DFT-PBEsol predicts that SrTe2O6 (Cmcm) has a heat of formation of -1.55 eV per atom.
DFT-PBE gives SnSiO4(010) (#65) (9.6 Å thick) an E_vac − E_VBM of 6.90 eV.
r2SCAN+D3(BJ) gives an As dopant on a S site (AsS) in Hf2SSe3 (#156) (1 of 4 replaced) (remark: doubtful) a substitutional energy of 2.80 eV.
HSE06@PBE predicts that GaAlS3(001) (#12) (6.8 Å thick) has a computed min. direct gap of 3.333 eV.
MACE-MPA-0 (machine-learned potential) gives a neutral vacancy on the Ca sublattice (VCa) in cubic Ca3PCl3 (28-atom supercell, elemental reference states) an energy of formation of 3.33 eV.
PBE+D3(BJ) predicts that a sheet of ZrSeTe (P3m1) (2 layers) (remark: doubtful) has a work function Φ of 4.89 eV.
DFT-r2SCAN gives a nanosheet of Al3GaN4 an E_vac − E_VBM of 5.54 eV.
WC gives RhAl3(110) (#123) (8.0 Å thick) a D(E) averaged from about 0.2 eV below to about 0.2 eV above EF of 0.546 states/eV per atom.
HSE06@PBE predicts that the (100) surface of monoclinic GaAlO3 (C2/m) (17.5 Å film) has an electron affinity (EA) of 3.16 eV.
PW91 predicts that TiInO3 (#161) has a D(E) averaged from about 0.4 eV below to about 0.4 eV above EF of 0.499 states/eV per atom, a spin polarisation of the electronic states near the Fermi level of 49.84 % and a maximum spin magnetic moment on a single atom of 0.462 Bohr magnetons.
DFT (LDA) gives the (110) surface of FeAl (Pm-3m) (10.2 Å film) (remark: doubtful: it includes the strain energy of another functional's geometry) a surface energy of 2.50 J m⁻².
DFT-PBEsol predicts that In3GaN4(11-20) (#160) (5.2 Å thick) has an electron affinity (EA) of 4.60 eV.
Experiment gives Sb2Se3 (Pnma) a formation enthalpy of -127.9 kJ/mol, or -0.2651 eV/atom (powder, 298.15 K, direct-synthesis block calorimetry). PBEsol+D3(BJ) predicts that Sb2Se3 (#62) (remark: doubtful: it includes the strain energy of another functional's geometry) has a heat of formation of -0.24 eV per atom.
SevenNet-l3i5 (machine-learned potential) predicts that GeSc2SeTe3 (#44) has an average volume per atom of 27.9 Å³/atom.
DFT-r2SCAN predicts that MoPt2-type VPt2(010) (7.6 Å thick) has a D(E) averaged from about 0.2 eV below to about 0.2 eV above EF of 1.045 states/eV per atom.
DFT-PBEsol predicts that MgSc3Ag4 (#229) (remark: doubtful: it includes the strain energy of another functional's geometry) has a heat of formation of -0.26 eV per atom.
DFT (LDA) predicts that Ni2Al5 (#139) has a D(E) averaged from about 0.4 eV below to about 0.4 eV above EF of 0.344 states/eV per atom.
HSE06@PBE predicts that K2ClBr(10-10) (#166) (6.4 Å thick) has an electron affinity (EA) of 1.40 eV.
r2SCAN+D4 predicts that Li2SiO3(110) (#36) (4.6 Å thick) has an electron affinity (EA) of 2.08 eV.
PW91 predicts that Sr2TiSnO6 (#225) (remark: doubtful: the cell and its end members may not have kept one structure) has an E_mix (ref. SrTiO3 and SrSnO3, both Pm-3m) of -2.337 meV/atom.
DFT-PBEsol gives a neutral vacancy on the Mn sublattice (VMn) (next to 1 As, 4 Cu and 4 Sb) in Cu2Mn2AsSb (#99) (24-atom supercell) (remark: not the ground state) an avg. 1NN radial relaxation around the defect (+ outward, − inward) of -0.025 Å and a largest displacement magnitude among host-lattice atoms of 0.072 Å.
PET-OMat-S+D3(BJ) (machine-learned potential) gives a sheet of AlGaTe2 a ΔE_mix vs. isostructural 2D AlTe and 2D GaTe of -20.07 meV/atom.
DFT-PBE gives Si3C2Ge(100) (#5) (10.2 Å thick) a surface energy of 0.83 J m⁻².
DFT-PBEsol gives NiAs-type VP(10-10) (#194) (8.0 Å thick) a surface energy of 1.91 J m⁻².
DFT (LDA) gives HfZrC2 (#166) a D(E) averaged from about 0.2 eV below to about 0.2 eV above EF of 0.150 states/eV per atom and an average Fermi velocity of 5.909 10⁵ m/s.
DFT-PBEsol predicts that a Ge dopant on a Ga site (GeGa) in CuAu-ordered Ga2PAs (#115) (x_Ge = 12.5%) has a lattice constant a of 3.949 Å, a cell length c of 5.542 Å, a mean distance between the dopant and its 4 nearest neighbours of 2.452 Å and a ΔV_atom/V_atom of 1.250 %.
DFT-r2SCAN gives SrCaTi2O6 (#121) a computed largest spacing between adjacent energy levels near the Fermi level of 2.599 eV and a computed gap between the highest occupied and lowest unoccupied levels of 2.599 eV.
EAM (force field) predicts that TaW(010) (#65) (11.6 Å thick) has a surface energy of 2.26 J m⁻².
As measured, C (graphite, P63/mmc) has a vacancy formation energy of 7 eV (experimental estimate). DFT-PBEsol gives a neutral vacancy (VC) in lonsdaleite (C) (#194) (72-atom supercell, elemental reference states) an energy of formation of 6.49 eV.
DFT-PBE gives SrN2 (#139) a D(E) averaged from about 0.2 eV below to about 0.2 eV above EF of 0.523 states/eV per atom and an average Fermi velocity of 4.997 10⁵ m/s.
In experiments on LaNbO4 (C2/c), the bulk modulus is 111 GPa (high-pressure study to 3.3 GPa). DFT-r2SCAN gives m-LaNbO4 a bulk modulus B of 102 GPa.
PBEsol+U predicts that a Cu dopant on a Mn site (CuMn) in MnS (#166) (1 of 14 replaced) has a M_tot per cell of 4 Bohr magnetons and a maximum spin magnetic moment on a single atom of 4.477 Bohr magnetons.